Computed values

## AlN2Y (C2/m, #12)
r²SCAN results
mean electron effective mass: 0.39 electron masses

## CO2 (P42/mnm)
r2SCAN+D3(BJ) results
shear modulus (Hill average): 4.68 GPa
Young's modulus (Hill average): 12.03 GPa
elastic constant C11: 10.72 GPa
elastic constant C12: 7.89 GPa
elastic constant C13: 8.25 GPa
observed: CO2 (solid, Pa-3): Young's modulus = 13.12 GPa (80 K)

## Cu3Ti2 (P4/nmm, #129), +1.2% biaxial strain in the (001) plane
r2SCAN+D3(BJ) results
calculated band gap: 0.00 eV

## CuNiY (Pmma, #51), +2% biaxial strain in the (100) plane
DFT-LDA results
volume: 16.8 Å³ per atom

## FeInRuTa (F-43m, #216)
r2SCAN+SOC results
density of states within about 0.2 eV of the Fermi level: 0.149 states/eV per atom

## AsBiO2Sr2Te3 (Cm, #8), on the lattice of Sr2BiSbO2Te3
r2SCAN+rVV10 results
hole mass (harmonic mean over directions): 0.259 m_e

## AlPd2Pt2 (I4/mmm, #139)
HSE results
calculated band gap: 0.00 eV

## Cs4K2PSb (P-6m2, #187)
PET-MAD-S 1.6 (machine-learned potential) results
bulk modulus: 12 GPa

## CoFe2Ge (P4/mmm, #123)
HSE results
remark: doubtful
shear modulus (Hill average): 71.64 GPa
Young's modulus (Hill average): 181.9 GPa
elastic constant C11: 182.7 GPa
elastic constant C12: 101.5 GPa
elastic constant C13: 99.89 GPa
elastic constant C33: 218.2 GPa

## La2Ni4Tl3Zn (P-4m2, #115)
r²SCAN results
density of states within about 0.2 eV of the Fermi level: 0.823 states/eV per atom

## Fe2Ir3 (C2/m), spins parallel
GGA-PBEsol results
net magnetic moment: 0.94 μB per atom

## C4H12Br4FeP (F-43m, #216), at 2 GPa
rVV10 results
volume: 13.1 Å³ per atom

## rock-salt lanthanum monosulphide, on the lattice of ThS
MACE-MPA-0 (machine-learned potential) results
longitudinal speed of sound in a polycrystal: 5.408 km/s
transverse speed of sound in a polycrystal: 2.793 km/s
elastic Debye temperature: 325.3 K
observed: unstrained LaS (NaCl type, Fm-3m): Debye temperature = 276 K (calorimetric, from specific heat at helium temperatures)

## C2H5N3O3 (Cc), at 4 GPa
PET-OMAD-S+D3(BJ) (machine-learned potential) results
volume: 6.9 Å³ per atom
observed: C2H5N3O3 (Cc) at ambient pressure: volume = 8.42 Å³/atom (77 K, diffraction)

## AsFO4Ti (C2/m, #12)
HSE results
volume: 13.8 Å³ per atom

## potassium metaniobate (Amm2, #38)
GGA-PBEsol results
volume: 12.8 Å³ per atom
observed: volume = 12.94 Å³/atom (diffraction)

## GaLaSe2 (Cm, #8)
optB88-vdW results
formation energy: -1.51 eV per atom

## AgMgScSe3 (Cm, #8)
r2SCAN0 results
calculated smallest direct gap: 3.744 eV

## Ti10PdPt (C2/m)
HSE results
volume: 16.4 Å³ per atom

## Al6Sn5 (R-3c, #167)
r2SCAN+D3(BJ) results
remark: doubtful
mean electron effective mass: 0.08 electron masses

## HfRe2S3Se2Te (Cm, #8), -1.6% biaxial strain in the (001) plane
r2SCAN+rVV10 results
lattice constant a: 16.89 Å
lattice constant b: 3.290 Å
lattice constant c: 6.873 Å
density: 8.487 g/cm³
mean distance to the nearest neighbour: 2.462 Å
shortest distance from Re to its first shell of neighbours: 2.346 Å

## thortveitite-type Mg2As2O7 (C2/m)
GGA-PBEsol results
mean electron effective mass: 0.40 electron masses

## Cl6CsRe (R-3m, #166), at 1 GPa
GGA-PBEsol results
density of states within about 0.2 eV of the Fermi level: 0.550 states/eV per atom
spin polarisation near the Fermi level: 98.97 %
largest spin moment on one atom: 1.093 μB

## Ba4Pt (Pm-3m, #221), +0.75% biaxial strain in the (001) plane
GGA-PBEsol results
density of states within about 0.2 eV of the Fermi level: 0.765 states/eV per atom
energy relative to the unstrained cell: 0.731 meV/atom
mean in-plane stress, positive in tension: 0.309 GPa